DFT results

When H1 Li1 O2 Pb1 [P4/nmm] is calculated with rev-vdW-DF2, the volume is 12.1 Å³/atom.
We ran r2SCAN+rVV10 on ordered Cs2Te0.5S2.5 [Pmc21] and found that its volume is 34.4 Å³/atom.
When B2 O6 Rb1 Ta1 [Cm] is calculated with DFT-r2SCAN, the volume is 14.2 Å³/atom.
When Ca1 Cu1 Sn1 [P63/mmc] is calculated with DFT-r2SCAN, the volume is 22.6 Å³/atom.
When Ir6 Li1 Mo1 [Pmm2] is calculated with DFT-r2SCAN, the volume is 14.1 Å³/atom.
We ran r2SCAN+rVV10 on Mg1 Se1 Te1 [P213] and found that its volume is 25.6 Å³/atom.
We ran r2SCAN+rVV10 on Hg2Mo4Te3Se5 [Pm] and found that its volume is 23.4 Å³/atom.
We ran r2SCAN+rVV10 on Al1 Te2 Tl1 [I4/mcm] and found that its volume is 31.0 Å³/atom.
We ran DFT-r2SCAN on Li1 Mn1 S2 [Pmmn] and found that its volume is 16.4 Å³/atom.
We ran r2SCAN+rVV10 on Na2HgO2 [I4/mmm] and found that its volume is 14.9 Å³/atom. Measurements on Na2HgO2 (I4/mmm) find a volume of 15.58 Å³/atom (diffraction).
When Hg2Pb [P6222] is calculated with DFT-r2SCAN, the volume is 27.0 Å³/atom.
When Sn1 Ti1 Zr1 [P63/mmc] is calculated with DFT-r2SCAN, the volume is 20.0 Å³/atom.
We ran r2SCAN+rVV10 on As1 Li1 Mn1 [P4/nmm] and found that its volume is 17.1 Å³/atom. When As1 Li1 Mn1 (P4/nmm) is measured, the volume is 18.72 Å³/atom (diffraction).
We ran DFT-r2SCAN on baria (BaO) [F-43m] and found that its volume is 26.0 Å³/atom.
When α-BaZr(PO4)2 [C2/m] is calculated with DFT-r2SCAN, the volume is 15.0 Å³/atom.
We ran r2SCAN+rVV10 on Ge1 Li2 O6 W1 [R3] and found that its volume is 10.1 Å³/atom.